Experiment gives ZnSr2N2 (I4/mmm) a volume of 19.24 Å³/atom (diffraction). Calculations on ZnSr2N2 [I4/mmm] with PET-OMat-S (machine-learned potential) yield a mean atomic volume of 19.5 Å³ per atom. Calculations on ZrLu2B6 [R-3m] with PBE yield a mean atomic volume of 10.8 Å³ per atom. In the lab, ScAs (Fm-3m) at ambient pressure shows a volume of 20.39 Å³/atom (diffraction). With PW91, we obtain for rock-salt ScAs (2 GPa) a mean atomic volume of 20.3 Å³ per atom. As measured, unstrained PtS (P42/mmc) has a volume of 18.36 Å³/atom (diffraction). Calculations on tetragonal PtS (-0.75% uniaxial deformation along [001]) with PBE yield a mean atomic volume of 19.0 Å³ per atom. In the lab, Li2O (Fm-3m) shows a volume of 8.23 Å³/atom (diffraction). With PBEsol, we obtain for Li2O [Fm-3m] a mean atomic volume of 8.0 Å³ per atom. With PBEsol, we obtain for Sc4SeN3 [Pm-3m] a mean atomic volume of 13.3 Å³ per atom. Calculations on Li2PdGa [F-43m] with LDA yield a mean atomic volume of 13.1 Å³ per atom. Experimentally, unstrained GeO2 (P42/mnm) has a volume of 9.21 Å³/atom (diffraction). With r2SCAN, we obtain for rutile GeO2 [P42/mnm] (-0.5% biaxial strain in the (001) plane) a mean atomic volume of 9.3 Å³ per atom.